Calculations on YGaC3 (P6/mmm) with DFT (r2SCAN) yield a volume of 13.4 Å³ per atom.
Calculations on BeSiO3 (Aem2) with DFT (r2SCAN) yield an electronic permittivity by r2SCAN of 2.54.
With DFT (r2SCAN), we obtain for Na4Li8Sn3Sb (P6_3mc) an energy of formation of -0.42 eV per atom.
With TASK, we obtain for LiBC (P6_3/mmc) a calculated band gap of 1.24 eV.
Calculations on ε-Bi2O3 with r²SCAN+rVV10 yield a volume of 17.3 Å³ per atom. As measured, Bi2O3 (Pccn) has a volume of 17.62 Å³/atom (293 K, diffraction).
With r²SCAN+rVV10, we obtain for MnTe (P4/nmm) a volume of 28.8 Å³ per atom. As measured, MnTe (P63/mmc) has a volume of 25.08 Å³/atom (diffraction).
With hybrid DFT (HSE06), we obtain for PbSn7O16 (Cmmm) a calculated band gap of 2.35 eV.
With DFT (r2SCAN), we obtain for Ti3AlC2 MAX phase an energy of formation of -0.88 eV per atom.
With DFT (r2SCAN), we obtain for CsCu3O2 (P-3m1) a volume of 21.0 Å³ per atom. In experiments on it, the volume is 21.65 Å³/atom (diffraction).
With DFT (r2SCAN), we obtain for the (221) surface of HfMnB4 (Cmmm) a work function of 4.44 eV.
With r²SCAN+U, we obtain for Cu2Ti2GeO8 (C2/m) a volume of 10.8 Å³ per atom.
With AMSET without the carriers' screening of phonons (r²SCAN's bands fitted to HSE06's, with spin-orbit coupling), we obtain for Li2HgSnTe4 (I-42m) (temperature: 600, bands: hse06, carriers: electrons, doping: 19) a Seebeck coefficient with 10¹⁹ electrons per cm³ at 600 K by AMSET of -275 μV/K, a peak power factor with electrons at 600 K by AMSET of 10.8 μW/(cm K²), a peak power factor with electrons at 600 K by AMSET along the best axis of 11.7 μW/(cm K²), a ratio of the best axis's peak power factor with electrons at 600 K by AMSET to the worst axis's at that doping of 1.3 and a peak figure of merit with electrons at 600 K for an assumed lattice of 0.47.
Calculations on CsInWO4BrCl (C2/m) (temperature: 300) with Boltzmann equation in r²SCAN yield a mean lattice thermal conductivity in r2SCAN at 300 K of 0.72 W/(m K), a lattice thermal conductivity in its worst direction at 300 K by the Boltzmann equation in r2SCAN of 0.37 W/(m K), a ratio of the best direction's lattice thermal conductivity to the worst's at 300 K by the Boltzmann equation in r2SCAN of 2.53, a mean width of the phonons, as a share of their frequency, at 300 K by the Boltzmann equation in r2SCAN of 6.35 % and a share of the lattice thermal conductivity that is tunnelling between modes at 300 K by the Boltzmann equation in r2SCAN of 30.94 %.
Calculations on CaIrO3-type Al2O3 with r²SCAN0 (remark: without LO-TO splitting) yield a top optical phonon of 811 cm⁻¹. When Al2O3 (corundum, R-3c) is measured, the highest zone-centre phonon is 751 cm⁻¹ (ceramic, Raman backscattering).
Calculations on Ba5Hg3 (P6_3/mcm) with DFT (r2SCAN) yield a net moment of 0.09 μB per atom.
Calculations on the (001) surface of Zr2NiOsSb2 (P-4m2) (no spin) with DFT (r2SCAN) (remark: may be polar) yield a surface energy of 1.79 J/m².